Simulation summary

When PtPdNi2Ge4 (Pm) (+2% biaxial strain in the (001) plane) is calculated with SevenNet-l3i5 (machine-learned potential), the E_strain is 4.511 meV atom⁻¹ and the average of the two in-plane principal stresses (tension taken as positive) is 2.339 GPa.
We ran PBE on Co2MnRuSi2 (P-3m1) and found that its DOS within ~0.2 eV of E_F is 0.399 states/eV per atom, its degree of spin polarisation around E_F is 87.32 % and its max. atomic spin moment m_s is 2.951 μB.
We ran PBE on rock-salt NY and found that its density is 5.790 g cm⁻³, its mean nearest-neighbor separation is 2.453 Å, its lattice parameter a is 4.906 Å and its average distance from the Y site to its 6 nearest neighbors is 2.453 Å. In experiments on NY (Fm-3m), the density is 5.9 g/cm³ (cubic, theoretical density) and a = 4.877 Å (NaCl type, 296 K).
We ran HSE06 on a sheet of FeI2 (+0.5% biaxial strain in its plane) (remark: not the ground state; doubtful: this k-mesh is coarse for a metal) and found that its vacuum work function is 5.25 eV.
We ran PBEsol on LiPd4CuAl2 (R-3m) (on the lattice of LiPd4AgAl2) and found that its DOS within ~0.2 eV of E_F is 0.425 states/eV per atom.
We ran SevenNet-l3i5+D3(BJ) (machine-learned potential) on BaOPbS (R3m) and found that its frequency of the lowest Γ-point optical mode (negative values denote imaginary frequencies) is 21.23 cm-1.
We ran HSE06 on BaSnF4 (P4/nmm) (-1.6% biaxial strain in the (001) plane) and found that its calculated minimum vertical band gap is 4.593 eV.
When Al4C2Sn (R3m) is calculated with LDA, the DOS within ~0.2 eV of E_F is 0.219 states/eV per atom.
When AsHg3ISe4 (P6_3mc) is calculated with PBEsol (remark: doubtful), the hole effective mass m_h* harmonically averaged over directions is 1.056 m₀.
We ran LDA on N4Si2Zr (Pm) (-3.6% axial strain along [010] at fixed cross-section) (remark: doubtful) and found that its hole effective mass m_h* harmonically averaged over directions is 1.318 m₀.
When CoLi2S4Sn (Fmm2) is calculated with PBEsol+U, the net magnetic moment μ is 0.00 μB per atom.
We ran LDA on MoSeTe (P6_3mc) and found that its V/N is 21.6 Å^3/atom.
When AlGa5N6 (P31m) (ε_[11-20] = -1%, uniaxial) is calculated with HSE06@PBE, the calculated band gap is 3.32 eV.
We ran rSCAN on fluorite-type SnO2 (Fm-3m) (remark: doubtful: it includes the strain energy of another functional's geometry) and found that its energy difference ΔE with respect to the P3221 phase is -160.7 meV atom⁻¹.
When GaN3Sc2 (I4/mmm) (same cell size and shape as Sc2InN3) is calculated with PBE, the C33 is 172.6 GPa, the C44 is 135.6 GPa, the VRH Poisson's ratio is 0.191, the speed of sound (longitudinal, polycrystalline) is 7.459 km/s, the v_t (polycrystal) is 4.610 km/s and the Debye temperature from elastic constants is 659.9 K.
We ran PBE on Bi3Sb2Te5 (R-3m) (under an applied pressure of 1.5 GPa) and found that its DOS within ~0.2 eV of E_F is 0.536 states/eV per atom.
When BaH2 (Pnma) (+2.4% uniaxial strain along [100]) is calculated with optB88-vdW, the V/N is 18.7 Å^3/atom. As measured, unstrained BaH2 (Pnma) has a volume of 18.54 Å³/atom (diffraction).
When Ba2O6TaTi (P4/mmm) (+1% isotropic strain within the (100) plane) is calculated with PBEsol, the DOS within ~0.2 eV of E_F is 0.240 states/eV per atom.
We ran PBE on delta-NW (P-6m2) and found that its electronic DOS g(E_F) is 0.515 states/eV per atom and its mean Fermi velocity ⟨v_F⟩ is 7.000 10⁵ m/s.
When CNa4O6Si (C2) is calculated with PBE (remark: doubtful), the hole effective mass m_h* harmonically averaged over directions is 5.830 m₀.
When Co2Ni2As3P (Pmm2) is calculated with PBEsol, the V/N is 13.1 Å^3/atom.
When Na3LiS4 (P-3m1) (-1.2% biaxial strain in the (0001) plane) is calculated with HSE06@PBE, the calculated band gap is 2.33 eV.
When Al2CoRu (Fm-3m) is calculated with PBEsol (remark: doubtful), the DOS within ~0.2 eV of E_F is 0.523 states/eV per atom.
We ran PBE on ordered Hf0.5Zr0.5Si (Pmc2_1) ((010)-plane biaxial strain: +1.6%, cell clamped out of plane) and found that its DOS within ~0.2 eV of E_F is 0.257 states/eV per atom, its E_strain is 9.209 meV atom⁻¹ and its average of the two in-plane principal stresses (tension taken as positive) is 5.126 GPa.
We ran PBEsol on Al3AsPSb (Cm) (+4.5% isotropic strain within the (001) plane) (remark: without LO-TO splitting) and found that its highest-frequency Γ mode without LO–TO splitting is 384 cm-1.
We ran PBE+U on B3MnO6 (Ibam) and found that its net magnetic moment μ is 0.40 μB per atom.
We ran rev-vdW-DF2 on ordered GeS0.25Se0.75 (Pm) (-2% isotropic strain within the (001) plane) and found that its electron band mass is 0.22 m₀.
We ran PET-OMAD-S (machine-learned potential) on Cl3K4P3 (Cm) (remark: doubtful: it relaxed to a cell whose proportions differ from the given one's by over 8%) and found that its V/N is 36.3 Å^3/atom.
When wurtzite BP (+2% isotropic strain within the (0001) plane) is calculated with PBE, the V/N is 12.2 Å^3/atom. Experimentally, unstrained BP (F-43m) has a volume of 11.68 Å³/atom (diffraction).
When 4H-Ge (applied [1-100]–[0001] shear of +3.38%) is calculated with PET-OMat-S (machine-learned potential) (remark: without LO-TO splitting), the highest-frequency Γ mode without LO–TO splitting is 278 cm-1. When unstrained Ge (diamond type, Fd-3m) is measured, the highest zone-centre phonon is 301 cm⁻¹ (Raman scattering).
When CLuRe2Si (Cmcm) is calculated with PW91, the calculated band gap is 0.00 eV.
When CdMgO3Zn (P3m1) ((0001)-plane biaxial strain: -3%, cell clamped out of plane) is calculated with LDA (VWN), the electron band mass is 0.23 m₀.